Computed values

formula; symmetry; case; experimental value; functional; remark; calculated band gap [eV]
orthorhombic SnHfO₄; Cmmm; ε_biax = +2.4% in the (001) plane; -; PBE0@PBE; -; 4.69
Bi2Te3; R-3m; +1% biaxial strain in the (0001) plane; unstrained Bi2Te3 (R-3m): band gap = 0.15 eV (0 K); HSE03; -; 0.40
hexagonal YH₃O₃; P6₃; -; -; HSE06@PBE; -; 5.95
trigonal Al₂Ru; P-3m1; same cell size and shape as CoAl₂; unstrained Al2Ru (Fddd): band gap = 0.3 eV (polycrystal, 95% dense, Arrhenius fit of resistivity above 500 K); rVV10; -; 0.00
tetragonal MoAs; I4₁md; same cell size and shape as TaAs; -; SCAN; -; 0.00
Pb₃Ge₅S₃Se₅; -; atomically thin sheet, same cell size and shape as Sn₃Ge₅S₃Se₅; -; HSEsol; -; 1.06
monoclinic Ge₂Sb₂Se₂Te₃; Cm; +4.5% biaxial (001) strain at constant perpendicular cell length; -; PBE; doubtful: the gap is so narrow that the bands may be crossed or inverted; 0.12
cubic Cs₂TeCl₆; Fm-3m; -; optical gap = 2.51 eV (powder, optical absorption edge); PBEsol; -; 2.40
rhombohedral CoZrGe₂Si₂; R3m; same cell size and shape as TiCoGe₂Si₂; -; WC; -; 0.00
Cu6AlGe; Pmm2; -; -; PW91; -; 0.00
tetragonal OsCrO₆; P4/mbm; ε_biax = -1% in the (001) plane; -; PBEsol; -; 0.00
Cd2Zn3O5; R3m; -; Cd0.4Zn0.6O (alloy, wurtzite, P63mc): optical gap = 2.95 eV (direct, electrodeposited polycrystalline film, optical transmission); r2SCAN; -; 0.18
In2Cd3SnO8; Cm; -; -; r2SCAN; -; 0.57
rhombohedral HgSr₂B₂O₆; R-3m; -; -; HSE06@PBE; -; 3.13
Ta2Nb5P7; C2/m; -; -; PBE; -; 0.00
Al2PBi; P3m1; -; -; PBEsol; -; 0.00
monoclinic ZnCd₃S₃Se; Pm; -; -; HSE06; -; 2.24
PtSn2Nb2S10; Cm; +4.5% shear strain between [001] and [010]; -; PBE0@PBE; doubtful: the cells may differ in a second way, such as a distortion that only some of them made, so their differences needn't come from the stated change; 1.12
Li3Ni3AgO8; R-3m; +3% biaxial strain in the (0001) plane; -; PBE; -; 0.00
NiAs-type MgTe; -; +2% biaxial (10-10) strain at constant perpendicular cell length; unstrained MgTe (F-43m): band gap = 3.6 eV; GW (G₀W₀@PBE); -; 1.63
monoclinic MoWS₂Se₂; Cm; +1.6% [010] uniaxial strain, lateral dimensions fixed; MoWS2Se2 (alloy, P63/mmc): optical gap = 1.74 eV (nanostructure, UV-Vis absorbance); GW (G₀W₀@PBE); -; 1.16
cubic Rh₃Hf; Pm-3m; ε_biax = -2.4% in the (001) plane; unstrained Rh3Hf (Cu3Au type, Pm-3m): band gap = 0 eV (a metal, no gap); r2SCAN; -; 0.00
CdZnS2; P3m1; -2.4% biaxial strain in the (0001) plane; -; PBE; -; 1.26
cubic Ru₅Ti₃; Im-3m; same cell size and shape as Ti₃Fe₅; -; r2SCAN; -; 0.00